GGA-PBE run on HfCrN2 (space group P-3m1) finished: calculated VBM–CBM gap = 0.00 eV
HSE run on MgPb2ZnTe4 (space group Cm) finished: calculated VBM–CBM gap = 1.70 eV
PBE0@PBE run on trigonal GaAlB2P4 (space group P3m1), (1,1) superlattice finished: calculated VBM–CBM gap = 1.70 eV
HSE06@PBE run on monoclinic MoSeS (space group Pc), (2,2) superlattice finished: calculated VBM–CBM gap = 1.23 eV [expt.: MoSeS (Janus 1H monolayer, P3m1): optical gap = 1.75 eV (monolayer, 77 K, photoluminescence)]
GW (G0W0@PBE) run on wurtzite AlAs finished: calculated VBM–CBM gap = 2.37 eV [expt.: AlAs (zincblende, F-43m): band gap = 2.15 eV (300 K, indirect)]
GGA-PBEsol run on CuAu-ordered Ga2PAs finished: calculated VBM–CBM gap = 1.04 eV [expt.: Ga2PAs (alloy, F-43m): band gap = 2.0 eV (300 K)]
HSE06@PBE run on rhombohedral Ta2LiKO6 (space group R3) finished: calculated VBM–CBM gap = 4.73 eV
HSE06@PBE run on tetragonal BaFCl (space group P4/nmm) finished: calculated VBM–CBM gap = 6.81 eV
GW (G0W0@PBE) run on monoclinic Ge4SSe2Te (space group Pm) finished: calculated VBM–CBM gap = 0.87 eV
r²SCAN run on Ti2W2CN (space group Imm2) finished: calculated VBM–CBM gap = 0.00 eV
r2SCANh run on tetragonal Ba2TeSe (space group P4/nmm), (2,2) superlattice finished: calculated VBM–CBM gap = 2.33 eV
HSEsol run on MoTeSe (space group R3m) finished: calculated VBM–CBM gap = 0.97 eV
WC run on rhombohedral CdSnSeS (space group R3m), (1,1) superlattice (remark: doubtful: so small a gap may close between the k-points) finished: calculated VBM–CBM gap = 0.02 eV
LDA run on BiSbTe3, sheet, parallel-stacked bilayer with Te directly above non-interfacial Te finished: calculated VBM–CBM gap = 0.39 eV
rev-vdW-DF2 run on hexagonal GeC (space group P-6m2) finished: calculated VBM–CBM gap = 1.32 eV
HSEsol run on tetragonal ZrHfO4 (space group P-4m2) finished: calculated VBM–CBM gap = 5.90 eV